Computed values

formula; space group; case; method; remark; atomic volume [Å3/atom]; experiment
chalcopyrite CdSnP2; #122; -; r²SCAN; -; 25.5; -
monoclinic GaTaS2Se2; #6; -; PBE+D3(BJ); -; 21.9; -
LuLaIr6B4; P6/mmm; +1.5% uniaxial strain along [0001]; GGA-PBE; -; 13.9; -
trigonal WMoS3Se; #156; +2.4% biaxial strain in the (0001) plane; r²SCAN+D3(BJ); -; 19.2; -
cubic Ni2Si; #225; -; r²SCAN; -; 12.2; Ni2Si (P63/mmc): volume = 10.51 Å³/atom (diffraction)
tetragonal TiRuIrAl; #99; +2.4% biaxial strain in the (110) plane; GGA-PBEsol; -; 14.2; -
α-LiIO3; -; -1% biaxial strain in the (0001) plane; PW91; -; 13.2; unstrained LiIO3 (P63): volume = 13.44 Å³/atom (diffraction)
trigonal Co5Pt2Cu; #156; +0.5% biaxial strain in the (0001) plane; GGA-PBEsol; -; 12.1; -
rhombohedral PbSnP2; #160; -; PET-MAD-S 1.6 (machine-learned potential); -; 32.1; -
rhombohedral AgAsSe2; #166; -; PET-OMat-S (machine-learned potential); -; 21.8; volume = 22.54 Å³/atom (diffraction)
Li2MgPb; P63/mmc; -; GGA-PBEsol; -; 22.1; Li2MgPb (Fm-3m): volume = 19.49 Å³/atom (diffraction)
CdHgSe2; R3m; -; PET-MAD-S 1.6 (machine-learned potential); -; 29.3; -
α-GeTe; -; +3% biaxial strain in the (0001) plane; r²SCAN+rVV10; -; 28.1; unstrained GeTe (Fm-3m): volume = 26.81 Å³/atom (diffraction)
cubic Nd5Fe6Bi18; #216; -; GGA-PBE; -; 27.1; -
hexagonal NbC; #194; -; PET-MAD-S 1.6 (machine-learned potential); -; 11.9; NbC (Fm-3m): volume = 11.16 Å³/atom (diffraction)
trigonal Si3C; #156; at 6 GPa; MEAM (force field); doubtful: it relaxed to a cell whose proportions differ from the given one's by over 8%; 14.4; -
trigonal Pb5SiC2; #156; -; SevenNet-0 (machine-learned potential); -; 24.2; -
trigonal GaAlBN3; #156; -; r²SCAN; -; 9.3; -
rhombohedral InGaS3; #155; -; MACE-MPA-0 (machine-learned potential); -; 20.7; -
tetragonal BaNi2P2; #139; +2% biaxial strain in the (001) plane; GGA-PBE; -; 19.0; -
rhombohedral CrMnO3; #146; -; PET-OMat-S (machine-learned potential); -; 10.5; -
monoclinic Ni3Au4; #8; spins ferromagnetic; WC; -; 14.5; -
tetragonal double perovskite Sr2GaSbO6; -; -; MACE-MPA-0 (machine-learned potential); -; 12.7; -
hexagonal MgFe6In6; #191; -; GGA-PBE; -; 17.3; -